Simulation summary

When InN (space group P-6m2) (started as P-6m2) is calculated with revPBE (remark: doubtful: it includes the strain energy of another functional's geometry), the energy difference ΔE with respect to the wurtzite phase is 351.9 meV per atom.

We ran r2SCAN+D3(BJ) on demicheleite-(Br) (BiSBr) (space group Pnma) and found that its hole effective mass (harmonic mean over directions) is 0.815 mₑ.

We ran MACE-MPA-0 (machine-learned potential) on ordered Sn0.25Si0.75O2 (space group C2) (+1.5% biaxial strain in the (001) plane) and found that its half-trace of the in-plane stress tensor (compression negative) is 1.182 GPa.

We ran SevenNet-0 (machine-learned potential) on Ru2IrCuAl2 (space group P4/mmm) and found that its cell volume per atom is 13.7 Å3/atom.

When B2 CoAl is calculated with r2SCAN+rVV10, the cell volume per atom is 11.2 Å3/atom.

We ran LDA on In2AlSb3 (space group P3m1) (remark: doubtful: it includes the strain energy of another functional's geometry) and found that its formation energy per atom is -0.11 eV/atom.

We ran SevenNet-l3i5 (machine-learned potential) on FePtNi6 (space group P4/mmm) (-0.5% biaxial strain in the (110) plane) and found that its strain energy per atom is 0.651 meV per atom and its half-trace of the in-plane stress tensor (compression negative) is -1.827 GPa.

We ran PBE on wurtzite CuCl (space group P63mc) (+1.6% uniaxial strain along [1-100]) and found that its cell volume per atom is 20.0 Å3/atom. In the lab, unstrained CuCl (P63mc) shows a volume of 21.25 Å³/atom (diffraction).